DFT results

DD-r2SCANH with spin-orbit coupling predicts that the barium lead gold sulfide BaPbAu4S4 [#5] has a calculated VBM–CBM gap of 2.15 eV.
r2SCAN+rVV10 gives ScTeI [#59] a magnetization M of 0.00 Bohr magnetons per atom.
r²SCAN predicts that the rubidium sodium lutetium oxide Rb3Na2Lu5O10 [#12] has an average volume per atom of 15.2 Å3/atom.
r²SCAN gives CuAsF5 [P21] a calculated min. direct gap of 2.07 eV.
r2SCAN+rVV10 gives MgIn2Se4 [R-3m] an average volume per atom of 27.1 Å3/atom.
r²SCAN gives BeGa2S4 [I-42m] a magnetization M of 0.00 Bohr magnetons per atom.
r²SCAN predicts that KCuIn2Se4 [Cc] has a first-step gravimetric O2 capacity of 1.0 %.
r²SCAN predicts that the sodium lithium iron oxide Na2LiFe2O5 [#1] has a formation energy per atom of -1.70 eV atom⁻¹.
PBE predicts that the gadolinium manganese iodide Gd3MnI3 [#11] has an average volume per atom of 33.8 Å3/atom.
r2SCAN+U predicts that the lead iron vanadium oxide PbFeVO5 [#15] has a calculated VBM–CBM gap of 2.35 eV.
Experiment gives InCu2Sm (Fm-3m) a volume of 19.07 Å³/atom (diffraction). r²SCAN predicts that L21 InCu2Sm has an average volume per atom of 18.5 Å3/atom.
r2SCAN+rVV10 gives InBr3 [P21/c] a calculated VBM–CBM gap of 2.86 eV.